Simulation summary

r²SCAN predicts that VGeSb [I4mm, No. 107] (at the lattice parameters of VGeAs) has a density of states within about 0.2 eV of the Fermi energy of 0.310 states/eV per atom and an average Fermi velocity of 3.298 10⁵ m/s. PBEsol predicts that Cs2MgI2Cl2 [I4/mmm, No. 139] (-0.75% strain applied along the [100] axis) (remark: without LO-TO splitting) has an ω_max(Γ) of 221 cm⁻¹. r²SCAN+SOC predicts that GeSi6C [P3m1, No. 156] has a formation energy from the elements of 0.29 eV/atom. PBEsol gives Hf4AgN2S [P-6m2, No. 187] a formation energy from the elements of -1.32 eV/atom. mBEEF gives CsPbTlCl6 [P312, No. 149] (-1% isotropic strain within the (11-20) plane) an energy difference ΔE with respect to the unstrained lattice of 0.379 meV atom⁻¹ and a mean biaxial stress (tension positive) of -0.095 GPa. PBEsol gives MgZrAuAg [F-43m, No. 216] (remark: without LO-TO splitting) an ω_max(Γ) of 242 cm⁻¹. vdW-DF2 gives 1T-NbTe2 [P-3m1] a wavenumber of the lowest-lying optical phonon at the Brillouin zone centre (negative if imaginary) of 95.31 cm⁻¹. HSE06+D3 gives Be2Br3I [Cm, No. 8] (at the lattice parameters of Be2Cl3I) (remark: without LO-TO splitting) an ω_max(Γ) of 605 cm⁻¹. optB88-vdW gives Ba2Sr3LaCa6 [I4mm, No. 107] a formation energy from the elements of 0.02 eV/atom. optB86b-vdW predicts that Fe3Zn [Pm-3m] has a density of states within about 0.2 eV of the Fermi energy of 0.887 states/eV per atom, an average Fermi velocity of 2.915 10⁵ m/s, a spin polarisation near the Fermi level of 1.06 % and a largest on-site spin moment of 2.343 μ_B. HSE06 gives Ti2CP [P63/mmc, No. 194] a volume per atom of 12.4 Å^3/atom. DD-PBE0 predicts that SnPbTi2O6 [I4mm] has a calculated VBM–CBM gap of 2.17 eV. LDA predicts that MgZrGa2 [P4/mmm, No. 123] has a formation energy from the elements of -0.50 eV/atom. r²SCAN0 gives LiScTe2 [P-3m1] a calculated VBM–CBM gap of 2.14 eV. SOGGA predicts that Al4NAs3 [Pmm2] has a volume per atom of 18.8 Å^3/atom. HSEsol predicts that MnP-type WP [Pnma] (+2% uniaxial strain along [100], other dimensions held) has a calculated VBM–CBM gap of 0.00 eV. Experimentally, unstrained WP (Pnma) has a band gap of 0 eV (a metal, no gap). DD-r²SCANH gives TlHBr [Immm, No. 71] a calculated VBM–CBM gap of 4.57 eV. r²SCAN predicts that NaCaTeI [R3m, No. 160] has a reciprocal of the direction-averaged inverse hole effective mass of 0.787 m_0. r²SCAN+rVV10 gives LuNiCuZn [R3m, No. 160] a basal-plane ρλ of 7.662 10⁻¹⁶ Ω m² and a bulk resistivity × MFP, c direction of 15.81 10⁻¹⁶ Ω m². MN15 gives InGaSSe [Cm, No. 8] (-2.25% biaxial strain in (001), no Poisson relaxation) a calculated VBM–CBM gap of 3.41 eV. PBEsol predicts that Zr2CN4 [P-3m1, No. 164] has a total (electronic + ionic) dielectric constant of 18.8. LDA predicts that MgTiRhTl [F-43m, No. 216] has a volume per atom of 16.2 Å^3/atom. evGW@r²SCAN predicts that CdZnTe2 [Pmm2, No. 25] (+2% isotropic strain within the (001) plane) has a calculated minimum direct band gap of 1.807 eV. HSE06 gives Rb2CuBr3Cl [Amm2, No. 38] (remark: not the ground state) a wavenumber of the lowest-lying optical phonon at the Brillouin zone centre (negative if imaginary) of 32.30 cm⁻¹. LDA gives gallium ferrite [P63/mmc, No. 194] (remark: not the ground state) a total magnetic moment per atom of 0.92 μB/atom. Measurements on FeGaO3 (orthorhombic Pc2_1n, Pna21) find a saturation moment per atom of 0.09 μB (ceramic, 5 K, vibrating sample magnetometry). HISS gives SrPtSn2Si [I4mm, No. 107] (at the lattice parameters of BaPtSn2Si) a calculated VBM–CBM gap of 0.00 eV. PET-OMat-S (machine-learned potential) gives In2Al3GaP4Sb2 [Cm, No. 8] a volume per atom of 25.5 Å^3/atom. r²SCAN+rVV10 predicts that SiGe9 [I-4m2, No. 119] (+0.8% strain applied along the [110] axis) has a calculated minimum direct band gap of 0.581 eV. r²SCAN predicts that TiMo3B4 [Pmm2] has a formation energy from the elements of -0.69 eV/atom. LDA gives CoPt3 [C2/m, No. 12] a density of states within about 0.2 eV of the Fermi energy of 1.267 states/eV per atom, an average Fermi velocity of 3.177 10⁵ m/s, a spin polarisation near the Fermi level of -28.45 % and a largest on-site spin moment of 1.937 μ_B. Measurements on CoPt3 (L1_2 ordered, Pm-3m) find an ordered moment of 1.64 μB (for Co, bulk, chemically ordered, polarized neutron scattering). HSE06 gives Sc3Sb2Te [P-3m1, No. 164] a volume per atom of 25.2 Å^3/atom. r²SCAN predicts that magnesium metastannate [Pnma, No. 62] (remark: without LO-TO splitting) has an ω_max(Γ) of 720 cm⁻¹.